Calculated properties

| crystal | space group | theory | cell volume per atom [Å³/atom] | measured |
|---|---|---|---|---|
| Hf2 In1 Mo1 | Fm-3m | r2SCAN | 20 | - |
| palmierite-type strontium phosphate | - | r2SCAN | 13 | volume 12.76 Å³/atom (300 K, diffraction) |
| Cu1 Mn1 Rb1 Se2 | I-4m2 | r2SCAN | 24 | - |
| Cu1 Ge2 La1 Pt1 | P4/nmm | r2SCAN | 19 | - |
| K2 Se3 Sn1 | P21/c | r²SCAN+rVV10 | 34 | - |
| Bi4 O11 V2 | P21/c | r²SCAN+U | 14 | - |
| B4 Mn3 W1 | Pm | r2SCAN | 9 | - |
| lithium ditungstate | P-1 | r2SCAN | 12 | volume 12.26 Å³/atom (diffraction) |
| Li1 Sb1 Sr1 | Pnma | HSE06 | 27 | volume 27.29 Å³/atom (diffraction) |
| TiCrIr2B2 | P-62m | r2SCAN | 11 | - |
| As3 In1 Pd4 | Imm2 | r2SCAN | 18 | - |
| InAl2P3 | Cc | r2SCAN | 22 | - |
| LiCu2SbS4 | I-4 | r²SCAN+rVV10 | 20 | - |
| C2 Ga1 Nb4 | Cmcm | r2SCAN | 14 | - |
| strontium peroxide | Immm | r²SCANh | 15 | SrO2 (I4/mmm): volume 13.76 Å³/atom (diffraction) |
| H10 Mg3 Sr2 | C2/m | r2SCAN | 11 | - |
| As2 Ca1 Zr1 | R-3m | r2SCAN | 23 | - |
| Ca1 I4 Na2 | Cmmm | r²SCAN+rVV10 | 37 | - |
| N1 S1 Sc2 | P63/mmc | r2SCAN | 14 | - |
| Co2 H6 Sr1 | Pmma | r2SCAN | 9 | - |
| Cu12 Ni5 Sr2 | R-3m | r2SCAN | 14 | - |
| Y4PdGa3 | Pmm2 | r2SCAN | 24 | - |
| greenockite (cadmium sulphide) | - | r2SCAN | 25 | volume 25.12 Å³/atom (diffraction) |
| half-Heusler NbCoSb | F-43m | r2SCAN | 18 | - |